Computed values

At the r²SCAN+rVV10 level, ordered InSb0.5P0.5 (I-42d) shows a bulk modulus of 57 GPa. According to DFT-r2SCAN, Ir2Si (Pnma) has a volume of 13 Å³/atom. At the r²SCAN+DMFT at 600 K with a fixed double counting level, YCo6Ga6 (Immm) shows a magnetic ions' share of the states at the poorer edge of the gap by DMFT, taken as 0 if there is no gap or a wide band sets it of 0.00 % and a mean lasting moment of the Co atoms by DMFT of 0.47 μB. According to r²SCAN+U, SnTi3O8 (P2) has a bulk modulus of 219 GPa. At the DFT-r2SCAN level, CuSrTeF (P2_1/m) (spin-unpolarized) shows a theoretical least direct gap of 1.89 eV. According to r²SCAN+DMFT at 600 K with a fixed double counting, Ir13Fe3 (Im-3m) (double counting: fixed, bands: r2scan, kelvin: 600) has a magnetic ions' share of the states at the poorer edge of the gap by DMFT, taken as 0 if there is no gap or a wide band sets it of 0.00 %. At the DFT-r2SCAN level, TiZr5N6 (C2/m) shows a volume of 12 Å³/atom. According to DFT-r2SCAN, NiFeO5P (Pnma) has a shear modulus of 60 GPa and a Young's modulus of 159 GPa. As measured, CdSm (Pm-3m) has a volume of 26.81 Å³/atom (diffraction). At the DFT-r2SCAN level, CsCl-type CdSm shows a volume of 27 Å³/atom. At the r²SCAN+rVV10 level, the (10-1) surface plane of In2Zn5Te8 (P2) shows a surface energy of 0.5 J/m2. At the DFT-r2SCAN level, Nb2LaRb2O7 (Cmcm) shows a theoretical band gap of 0.0 eV. At the DFT-r2SCAN level, ordered Ga0.5Al0.5Sb (P-4m2) shows a formation energy of -0.2 eV/atom. According to DFT-r2SCAN, IrNiSi (F-43m) has a volume of 13 Å³/atom. At the DFT-HSE06 level, TmCuMo2O8 (C2/c) (remark: 4f levels left out) shows a theoretical least direct gap of 1.42 eV and a theoretical band gap with spin-orbit coupling of 1.34 eV. At the DFT-r2SCAN level, AuRbO2 (Cmcm) shows a net magnetic moment of 0.0 μB/atom. At the DFT-HSE06 level, CuSr2TeO6 (I4/m) shows a net magnetic moment of 0.0 μB/atom. When TaB (Cmcm) is measured, the bulk modulus is 302 GPa (compression measurement). At the DFT-r2SCAN level, CrB-type TaB shows a bulk modulus of 301 GPa. At the DFT-r2SCAN level, antiperovskite InNi3N shows a bulk modulus of 203 GPa. At the DFT-r2SCAN level, α-AlNaO2 shows a mean linear thermal expansion at 300 K in the full quasi-harmonic approximation by r2SCAN of 11.5 10⁻⁶/K and a share of the positive part of the expansion at 300 K that modes with a negative Grüneisen parameter cancel, by r2SCAN of 0.00 %. At the r²SCAN, averaged at 300 K level, YAsTe (Pnma) shows a mean hole mass of 0.36 mₑ. According to DFT-r2SCAN, AlMn2C (P6_3/mmc) has a largest atomic moment of 2.34 μB, a magnetisation of 0.00 T, a size of the spin polarisation at Fermi level of 0.00 % and a lead of parallel spins over the best other order of -31 meV per magnetic atom. At the DFT-HSE06 level, Bi2Ba4O9 (P-1) shows a theoretical least direct gap of 2.24 eV. According to DFT-r2SCAN, MgNi2Si2 (Cmcm) has a net magnetic moment of 0.0 μB/atom. At the DFT-r2SCAN level, ZrCrCuSe4 (Imma) shows a volume of 22 Å³/atom.